Calculated properties

When Ga6AlN7 (C2/m) (+1% biaxial strain in the (100) plane, other dimensions held) is calculated with DFT-PBE, the average nearest-neighbour interatomic distance is 2.106 Å, the shortest Ga nearest-neighbour distance is 2.115 Å and the longest center-to-vertex distance in the Ga coordination polyhedron is 2.185 Å. When WTaSe2Te2 (P-6m2) is calculated with rev-vdW-DF2, the volume is 23.8 A^3/atom. We ran r²SCAN+rVV10 on FeTi2S2Se2 (C2/m) (at 5 GPa) and found that its mean density of states in a window of roughly ±0.2 eV centred on EF is 0.487 states/eV per atom. We ran PET-OMat-S (machine-learned potential) on Ag2PdP2O7 (C2/c, monoclinic) (under biaxial strain of +2% in the (010) plane) and found that its volume is 14.6 A^3/atom. Experiment gives unstrained Ag2PdP2O7 (C2/c) a volume of 13.71 Å³/atom (293 K, diffraction). When CdZn2S3 (I-4m2, tetragonal) (under biaxial strain of +1% in the (001) plane) is calculated with DFT-PBE, the computed lowest direct bandgap is 1.533 eV. We ran PET-OMat-S (machine-learned potential) on MnSe (P63/mmc) (remark: without LO-TO splitting) and found that its highest optical phonon frequency at Γ is 187 cm^-1. We ran DFT-PBE on ordered AlP0.5As0.5 (P3m1, trigonal) (-3% [0001] uniaxial strain) and found that its computed Eg is 1.58 eV. We ran DFT-PBEsol on ZrSiO4 (P-4m2, tetragonal) and found that its heat of formation is -2.66 eV atom⁻¹. As measured, ZrSiO4 (zircon, I41/amd) has a formation enthalpy of -2033.4 kJ/mol. We ran DFT-PBEsol on Co2P (Pnma) (+1.2% biaxial strain in the (100) plane) and found that its computed Eg is 0.00 eV. When ferroelectric LiNbO3 (-1% [11-20] uniaxial strain) is calculated with PBE0@PBE, the computed Eg is 6.13 eV. When unstrained LiNbO3 (R3c) is measured, the band gap is 3.88 eV (UV absorption edge). We ran DFT-PBEsol on ordered Cd0.8Hg0.2S (Imm2, orthorhombic) and found that its wavenumber of the lowest-lying optical phonon at the Brillouin zone centre (negative if imaginary) is 28.00 cm^-1. We ran DFT-PBE on KAlMo2O8 (P-3m1, trigonal) (under biaxial strain of -1.2% in the (0001) plane) and found that its strain component in the direction normal to (0001) is 1.112 %.